Q: What does HSE give for ZrRhAs (110) [F-43m] (slab thickness = 4.3 Å)?
A: The theoretical min. direct gap is 1.011 eV.

Q: What does HSE give for EuGa4 [I4/mmm]?
A: The magnetization M is 1.4 μ_B/atom.
In experiments on it, the saturation moment per atom is 1.4 μB (BaAl4-type tetragonal, single crystal, in a saturating field, 2 K, isothermal magnetisation).